First-principles data

crystal & space group & system & method & remark & result & experiment \\
\hline
CsZnInBr$_{4}$Cl$_{2}$ & C2 & - & DFT (LDA) & - & maximum zone-centre phonon frequency ω$_{max}$ of the modelled cell 260.8 cm⁻¹ & - \\
L21 TaCo$_{2}$Al & - & uniaxial [110] strain of -2.25%, laterally clamped & hybrid DFT (HSE06) & - & electronic density of states near the Fermi level (within about 0.2 eV) 0.139 states/eV per atom; degree of spin polarisation around E$_{F}$ 96.75 %; largest single-site spin moment (m$_{max}$) 1.354 μB; ΔE vs. the undeformed cell 8.405 meV atom⁻¹; uniaxial stress σ (positive in tension) -9.277 GPa & unstrained TaCo2Al (Fm-3m): ordered moment 0.75 μB (for Co) \\
Pb$_{4}$ZnCuO$_{6}$ & C2/m & using the Ba$_{4}$ZnCuO$_{6}$ cell parameters & hybrid DFT (HSE06) & - & magnetization M 0.1 Bohr magnetons per atom & - \\
Mg3NSb & Pm-3m & - & PBEsol+D3(BJ) & - & calculated electronic band gap 0.9 eV & Mg3NSb (Pm-3m): smallest direct gap 1.3 eV (film, 295 K, optical absorption onset) \\
ordered Sr$_{1.5}$Ca$_{0.5}$Mg & P4/mmm & using the Ba$_{3}$CaMg$_{2}$ cell parameters & DFT (r2SCAN) & - & electronic density of states near the Fermi level (within about 0.2 eV) 0.991 states/eV per atom; polarization-averaged intraband plasma energy 3.753 eV; in-plane Drude plasma frequency 3.843 eV; orientation-averaged ρλ product 18.57 10⁻¹⁶ Ω m²; bulk resistivity × MFP, basal plane 18.19 10⁻¹⁶ Ω m²; c-axis resistivity scaling figure of merit (ρ$_{0λ}$) 19.40 10⁻¹⁶ Ω m² & - \\
LaZrPt2Ge2 & P-3m1 & - & SevenNet-l3i5 (machine-learned potential) & - & single-crystal elastic constant C44 28.21 GPa; Poisson's ratio (Voigt–Reuss–Hill average) 0.378; longitudinal sound speed in the polycrystalline material 3.882 km/s; shear sound speed (polycrystalline) 1.721 km/s; Debye temperature from elastic wave velocities 211.5 K & - \\
ordered Sc$_{0.4}$In$_{0.2}$Al$_{0.2}$Ga$_{0.2}$N & Cm & - & r2SCAN+D3(BJ)-ATM & - & average electron effective mass 0.59 m0 & - \\
BiCrO3 & R-3c & - & PBEsol+SOC & not the ground state & magnetization M 0.6 Bohr magnetons per atom & BiCrO3 (C2/c): saturation moment per atom 0.01 μB (in a saturating field, approximate weak net moment of antiferromagnet, below 120 K) \\
MgZn5GeO8 & Immm & - & rigid-ion Morse (force field) & - & shear sound speed (polycrystalline) 3.851 km/s; Debye temperature from elastic wave velocities 595.8 K & - \\
Sc$_{2}$RuIn & P4/mmm & at 1.5 gigapascals & hybrid DFT (HSE06) & - & electronic density of states near the Fermi level (within about 0.2 eV) 0.224 states/eV per atom; average Fermi velocity 7.748 10⁵ m/s & - \\
NaAg$_{4}$Cl$_{5}$ & I4/mmm & - & DFT (r2SCAN) & - & lowest zone-centre optic mode frequency (negative when imaginary) 23.47 cm⁻¹; ε$_{∞}$ (isotropic average) 4.048; polarization-averaged long-wavelength refractive index 2.012; birefringence n$_{∥}$ − n$_{⊥}$ relative to the optic axis -0.027 & - \\
ordered Ca$_{2}$AsCl$_{0.5}$I$_{0.5}$ & R-3m & - & hybrid DFT (HSE06) & - & Debye temperature from elastic wave velocities 253.7 K & - \\
Na$_{2}$CdSnTe$_{4}$ & I-4 & - & MACE-MPA-0 (machine-learned potential) & - & formation energy from the elements -0.5 eV per atom & - \\
SnP (tin monophosphide) & R3m & - & rVV10 & - & cell volume per atom 28 A^3/atom & - \\
ordered Hg$_{0.125}$Zn$_{0.875}$S$_{0.75}$Te$_{0.25}$ & P3m1 & +3% (0001) biaxial strain & DFT (PBEsol) & - & ΔE vs. the undeformed cell 14.48 meV atom⁻¹; mean in-plane stress σ$_{∥}$ (positive = tensile) 3.389 GPa & - \\
WNiGa & P-62m & - & DFT (r2SCAN) & - & cell volume per atom 13 A^3/atom & - \\
ordered InP$_{0.8}$As$_{0.2}$ & I-4m2 & - & GFN1-xTB (tight binding) & - & K$_{0}$ 65 GPa & - \\
Sr$_{3}$Sc$_{2}$Au$_{2}$O$_{5}$Se$_{2}$ & I4/mmm & - & r2SCAN+D3(BJ) & - & cell volume per atom 17 A^3/atom & - \\
Zn$_{7}$S$_{3}$Te$_{4}$ & Imm2 & - & MACE-MPA-0 (machine-learned potential) & - & lowest zone-centre optic mode frequency (negative when imaginary) 32.99 cm⁻¹ & - \\
Zr3Ga & Pm-3n & - & MACE-MPA-0 (machine-learned potential) & - & longitudinal sound speed in the polycrystalline material 4.870 km/s; shear sound speed (polycrystalline) 2.676 km/s; Debye temperature from elastic wave velocities 325.8 K & - \\
BaLaFeO4 & I4mm & - & DFT (r2SCAN) & - & formation energy from the elements -2.8 eV per atom & - \\
WRh6Sn & P4/mmm & - & rMGGAC & - & calculated electronic band gap 0.0 eV & - \\
VTa$_{2}$W$_{3}$ & P4/mmm & using the TiTa$_{2}$W$_{3}$ cell parameters & r2SCAN+SOC & - & electronic density of states near the Fermi level (within about 0.2 eV) 0.846 states/eV per atom & - \\
Ru$_{2}$RhAl$_{3}$ & P4/mmm & - & AM05 & - & electronic density of states near the Fermi level (within about 0.2 eV) 0.620 states/eV per atom & - \\
RbBrF & I4/mmm & - & DFT (r2SCAN) & - & cell volume per atom 27 A^3/atom & - \\
CaRuRhAs$_{2}$ & I-4m2 & - & optB88-vdW & - & cell volume per atom 19 A^3/atom & - \\
GaSeS & Pmna & - & PET-MAD-S 1.6 (machine-learned potential) & - & cell volume per atom 24 A^3/atom & - \\
K2TlPO4 & Imm2 & - & DFT (PBEsol) & - & K$_{0}$ 34 GPa & - \\
RuCu2Al3 & P4/mmm & - & hybrid DFT (HSE06) & - & formation energy from the elements -0.5 eV per atom & - \\
TaMoAuPt & Pmmm & - & rev-vdW-DF2 & - & electronic density of states near the Fermi level (within about 0.2 eV) 0.932 states/eV per atom; average Fermi velocity 3.352 10⁵ m/s; modulus of rigidity (Hill average) 103.0 GPa; VRH Young's modulus 270.7 GPa; Poisson's ratio (Voigt–Reuss–Hill average) 0.315; longitudinal sound speed in the polycrystalline material 4.714 km/s & - \\
ordered Cd$_{0.4}$Zn$_{0.6}$S$_{0.4}$Se$_{0.6}$ & R3m & - & hybrid DFT (HSE06) & - & cell volume per atom 24 A^3/atom & - \\
Li$_{2}$MgCdBiSb & Pmm2 & +3.6% shear deformation between [001] and [100] & PET-MAD-S 1.6 (machine-learned potential) & without LO-TO splitting & highest optical phonon frequency at Γ 312 cm⁻¹ & - \\